In the lab, unstrained MgF2 (P42/mnm) shows a band gap of 12.0 eV. Calculations on rutile MgF2 [P42/mnm] (-0.8% biaxial strain in the (001) plane) with WC yield a calculated smallest direct gap of 6.824 eV.
Calculations on CNNb₂ [Imma, No. 74] (-0.5% uniaxial strain parallel to [100]) with PBE yield a lattice constant a of 4.407 Å, a lattice constant b of 4.457 Å, a lattice constant c of 17.96 Å, a density of 7.976 g/cm³, a mean distance to the nearest neighbour of 2.190 Å and a shortest distance from C to its first shell of neighbours of 2.172 Å.
With PBEsol, we obtain for Al₂B₂N₃Sb [Amm2, No. 38] a density of states within about 0.2 eV of the Fermi level of 0.172 states/eV per atom.
Calculations on W [Fm-3m] with r2SCAN (remark: doubtful: the cell is unstable against strain in DFT) yield an elastic constant C11 of 6.60 GPa, an elastic constant C12 of 447.2 GPa and an elastic constant C44 of -208.4 GPa.
Calculations on tetragonal BaO₃Ti ((110)-plane biaxial strain: +1.6%) with rigid-ion Morse (force field) (remark: doubtful) yield an energy relative to the unstrained cell of 6.917 meV/atom and a mean in-plane stress, positive in tension of 5.244 GPa.
With PBE, we obtain for F₅OPb₂ [C2/m, No. 12] a mean electron mass of 0.46 m_e.
Calculations on Pd4Cu5Sn3 [P3m1] with r2SCAN yield a density of states within about 0.4 eV of the Fermi level of 0.322 states/eV per atom.
Experiment gives CdSe (P63mc) a volume of 28.05 Å³/atom (diffraction). With vdW-DF-C09, we obtain for zinc blende CdSe a volume of 28.5 Å³/atom.
With PBEsol, we obtain for W2Mn3Si [P63/mmc] (-3.6% uniaxial strain along [0001], other dimensions held) a density of states within about 0.4 eV of the Fermi level of 1.082 states/eV per atom, a spin polarisation near the Fermi level of 23.19 %, a largest spin moment on one atom of 1.128 μB, an energy relative to the unstrained cell of 28.21 meV/atom and a uniaxial stress, positive in tension of -20.95 GPa.
With PBEsol, we obtain for MnRhNiSi (manganese rhodium nickel silicide) [F4̄3m, No. 216] a calculated band gap of 0.00 eV.
Calculations on In2Al3As5 [C2] (+2% biaxial strain in the (001) plane, other dimensions held) with PBE yield a mean electron mass of 0.04 m_e.
Calculations on Fe₂PtNi₉ intermetallic [P4/mmm, No. 123] (+2% uniaxial strain parallel to [100]) with PET-OMat-S (machine-learned potential) yield an energy relative to the unstrained cell of 2.188 meV/atom and a uniaxial stress, positive in tension of 3.144 GPa.
Experiment gives N4Si3 (cubic spinel, Fd-3m) a band gap of 4.8 eV (powder, soft X-ray absorption and emission spectroscopy). Calculations on beta-N₄Si₃ [P6₃/m, No. 176] (initial structure: P63) with PBE+D3 yield a calculated smallest direct gap of 4.341 eV.
Calculations on hexagonal close-packed Al ((0001)-plane biaxial strain: -0.5%) with PBE (remark: without LO-TO splitting) yield a top optical phonon of 299 cm-1.
With RPBE, we obtain for TiHf2TaO8 [P2] (remark: doubtful: it includes the strain energy of another functional's geometry) an energy of formation of -3.06 eV/atom.
Calculations on SiO2 [P6222] (+2% biaxial strain in the (10-10) plane, other dimensions held) with rigid-ion Morse (force field) yield an energy relative to the unstrained cell of 10.53 meV/atom and a mean in-plane stress, positive in tension of 5.887 GPa.
Measurements on Ga2O3 (C2/m) find a band gap of 4.8 eV. With HSE06@PBE, we obtain for Ga2O3 [P3121] a calculated band gap of 3.46 eV.
Calculations on Ta₂NbN₃ (tantalum niobium nitride) [P6̄, No. 174] ((0001)-plane biaxial strain: +1%) with PBEsol yield a volume of 11.4 Å³/atom.
Calculations on TiSiC2 [P3m1] (+3.6% biaxial strain in the (0001) plane) with WC yield a calculated smallest direct gap of 1.260 eV.
Experiment gives CoFe (Pm-3m) an ordered moment of 2.9 μB (for Fe). Calculations on B2 CoFe with LDA yield a density of states within about 0.2 eV of the Fermi level of 0.954 states/eV per atom, a mean Fermi velocity of 2.874 10⁵ m/s, a spin polarisation near the Fermi level of -72.50 % and a largest spin moment on one atom of 2.594 μB.
As measured, Pt (Fm-3m) has a shear modulus of 63.7 GPa (single crystal, 300 K, inelastic X-ray scattering), a Young's modulus of 171 GPa (face-centered cubic), a C11 of 346.7 GPa (single crystal, 300 K), a C12 of 251 GPa (cubic, single crystal, 298 K), a C44 of 76.5 GPa (fcc) and a Poisson's ratio of 0.397 (fcc, 298 K, annealed). With MEAM (force field), we obtain for Pt [Fm-3m] a shear modulus (Hill average) of 66.23 GPa, a Young's modulus (Hill average) of 184.6 GPa, an elastic constant C11 of 358.6 GPa, an elastic constant C12 of 254.6 GPa, an elastic constant C44 of 77.83 GPa and a Poisson's ratio (Hill average) of 0.394.
With r2SCAN, we obtain for ordered Ta₁.₅Nb₀.₅O₅ [Pmm2, No. 25] (+3% uniaxial strain parallel to [001]) a longest distance from Ta to its first shell of neighbours of 2.311 Å and a mean transverse strain of -0.952 %.
With PET-OMAD-S (machine-learned potential), we obtain for Ca₂HgH₆ (calcium mercury hydride) [I4/mmm, No. 139] a volume of 10.8 Å³/atom.
With PBE+D3(BJ), we obtain for PtS₂Se₂Ti [P2/m, No. 10] a density of 6.529 g/cm³, a mean distance to the nearest neighbour of 2.458 Å, a lattice constant a of 5.660 Å, a lattice constant b of 3.547 Å, a lattice constant c of 5.906 Å and a β of the conventional cell of 94.07 °.